We ran PBEsol on Ga4AlP4Sb (Imm2) (-2% biaxial strain in the (001) plane) (remark: without LO-TO splitting) and found that its top optical phonon is 448 cm⁻¹.
We ran r²SCAN+D3(BJ) on KScSe2 (P-3m1) (remark: without LO-TO splitting) and found that its top optical phonon is 293 cm⁻¹.
We ran SG4 on Hg2Zn3S2Te3 (R3m) (+1% biaxial strain in the (10-10) plane) (remark: without LO-TO splitting) and found that its top optical phonon is 310 cm⁻¹.
We ran rVV10 on CrCu3 (Pm-3m) (remark: not the ground state; without LO-TO splitting) and found that its top optical phonon is 249 cm⁻¹.
We ran r2SCAN on Sr2CdO3 (P-3m1) (remark: without LO-TO splitting) and found that its top optical phonon is 450 cm⁻¹.
We ran PBEsol on GaAl2N3 (P3m1) (+1% biaxial strain in the (0001) plane) (remark: without LO-TO splitting) and found that its top optical phonon is 765 cm⁻¹.
We ran r2SCAN on CaMgSeS (Amm2) ([010] axis strained by -3.6%, remaining dimensions unchanged) (remark: without LO-TO splitting) and found that its top optical phonon is 374 cm⁻¹.
When LaIr3B2 (P6/mmm) is calculated with PET-OMat-S (machine-learned potential) (remark: without LO-TO splitting), the top optical phonon is 587 cm⁻¹.
When CdZn3SeTe3 (R3m) (at 4 GPa) is calculated with PBEsol (remark: without LO-TO splitting), the top optical phonon is 239 cm⁻¹.
When YTiIrZn (F-43m) is calculated with MACE-MPA-0 (machine-learned potential) (remark: without LO-TO splitting), the top optical phonon is 192 cm⁻¹.
When NaZr2BiTe2 (R-3m) (at 1.5 GPa) is calculated with PBEsol (remark: without LO-TO splitting), the top optical phonon is 202 cm⁻¹.
We ran r2SCAN on Ba4Mg (I4/m) (remark: without LO-TO splitting) and found that its top optical phonon is 159 cm⁻¹.
When Ra2ZnSeO6 (Fm-3m) is calculated with r2SCAN (remark: without LO-TO splitting), the top optical phonon is 586 cm⁻¹.
When Ag2ZnCl4 (I-42m) is calculated with r2SCAN (remark: without LO-TO splitting), the top optical phonon is 286 cm⁻¹.
When LaPt2Zn2 (P4/mmm) is calculated with PBEsol (remark: without LO-TO splitting), the top optical phonon is 237 cm⁻¹.
When CaCu2Sn (R-3m) (at the lattice parameters of CaPd2Sn) is calculated with r2SCAN (remark: without LO-TO splitting), the top optical phonon is 215 cm⁻¹.
We ran HSE06 on Ti2NiAl8 (P4/mmm) (remark: without LO-TO splitting) and found that its top optical phonon is 377 cm⁻¹.
We ran PET-OMat-S (machine-learned potential) on ordered Mg0.2Hg0.8Se0.8Te0.2 (I-4m2) (under biaxial strain of +1.2% in the (001) plane) (remark: without LO-TO splitting) and found that its top optical phonon is 256 cm⁻¹.
When ZrWN (P31m) is calculated with PBEsol (remark: without LO-TO splitting), the top optical phonon is 627 cm⁻¹.
When KGaSiS4 (I-4) is calculated with MACE-MPA-0 (machine-learned potential) (remark: without LO-TO splitting), the top optical phonon is 452 cm⁻¹.
When TiCuAl2 (P4/mmm) is calculated with PET-OMAD-S (machine-learned potential) (remark: without LO-TO splitting), the top optical phonon is 364 cm⁻¹.
When CdO (P63mc) is calculated with r2SCAN (remark: without LO-TO splitting), the top optical phonon is 469 cm⁻¹. As measured, CdO (rocksalt, Fm-3m) has a highest zone-centre phonon of 262 cm⁻¹ (infrared measurements).
We ran PET-OMat-S (machine-learned potential) on Rb2CuBi (Cmcm) (remark: without LO-TO splitting) and found that its top optical phonon is 202 cm⁻¹.
When VFe3 (Pm-3m) (+1% uniaxial strain along [111], other dimensions held) is calculated with PBEsol (remark: doubtful; without LO-TO splitting), the top optical phonon is 328 cm⁻¹.
We ran PBEsol on K2Na2TiTe4 (C222) (under biaxial strain of +1% in the (100) plane) (remark: without LO-TO splitting) and found that its top optical phonon is 285 cm⁻¹.
When KNa2Au3SbP (R3m) is calculated with PBEsol (remark: without LO-TO splitting), the top optical phonon is 330 cm⁻¹.
We ran HSE06 on LaAg2Al2 (I4/mmm) (at 6 GPa) (remark: without LO-TO splitting) and found that its top optical phonon is 381 cm⁻¹.
We ran PBEsol on KBSiS4 (I-4) (remark: without LO-TO splitting) and found that its top optical phonon is 601 cm⁻¹.
When La2PdAgGe2 (P-6m2) is calculated with PBEsol (remark: without LO-TO splitting), the top optical phonon is 211 cm⁻¹.
We ran PBEsol on Sr2PbSnO6 (P21/c) (at 12 GPa) (remark: without LO-TO splitting) and found that its top optical phonon is 725 cm⁻¹.
We ran PET-OMat-S (machine-learned potential) on Pd5Ge (C2/m) (remark: without LO-TO splitting) and found that its top optical phonon is 232 cm⁻¹.
We ran r2SCAN on Nb2Ni3Co (R-3m) (at 2.5 GPa) (remark: without LO-TO splitting) and found that its top optical phonon is 397 cm⁻¹.